Calculated properties

* Mn2FeIn in No. 216: MACE-MPA-0 (machine-learned potential) (remark: not the ground state) Voigt–Reuss–Hill shear modulus 29.71 GPa, isotropic Young's modulus in the Voigt–Reuss–Hill (VRH) scheme 81.14 GPa, c11 105.3 GPa, c12 98.36 GPa, c44 83.14 GPa, VRH Poisson's ratio 0.366
* Na2InRhCl6 in R3: PBEsol+DMFT max. long-lived d moment (PM state) 1.831 Bohr magnetons, max. d-shell μ_inst 1.888 Bohr magnetons
* SrCaTi2O6 in Imm2: MACE-MPA-0 (machine-learned potential) atomic volume 11.9 Å³/atom
* InAl3PSb3 in R3m, -1% uniaxial strain along [11-20]: PET-OMAD-S+D3(BJ) (machine-learned potential) atomic volume 27.1 Å³/atom
* TiAu4 in No. 87, (110) plane strained biaxially by +0.8%: r²SCAN+D3(BJ)-ATM ΔE vs. the undeformed cell 1.259 meV per atom, average in-plane normal stress (+ tensile, − compressive) 1.476 GPa
* A15 V3Sn, (001) plane strained biaxially by +1%: r²SCAN N(E) within ~0.2 eV of EF 1.353 states/eV per atom, ΔE vs. the undeformed cell 2.676 meV per atom, average in-plane normal stress (+ tensile, − compressive) 2.518 GPa
* Ca6HfO8 in No. 225: RS-DDH calculated bandgap energy 6.98 eV
* tetragonal YNbO4 in I41/a, -0.75% uniaxial strain along [001]: r²SCAN+D3(BJ) atomic volume 12.2 Å³/atom [experiment: unstrained YNbO4 (C2/c): volume 12.22 Å³/atom (diffraction)]
* Y2AlN3 in No. 71, (010) plane strained biaxially by +0.8%: LDA calculated direct gap Eg,dir 0.967 eV
* Ni2MnCu in No. 15: r²SCAN (remark: not the ground state) Cu–neighbour distance averaged over the 12 closest atoms 2.547 angstrom, Mn–neighbour distance averaged over the 12 closest atoms 2.558 angstrom
* CaWO4 in No. 13, (100) plane strained biaxially by -1.6%: PBEsol atomic volume 12.4 Å³/atom [experiment: unstrained CaWO4 (I41/a): volume 13.04 Å³/atom (298 K, diffraction)]
* MgGa2HfO6 in No. 146: EV93 calculated direct gap Eg,dir 4.165 eV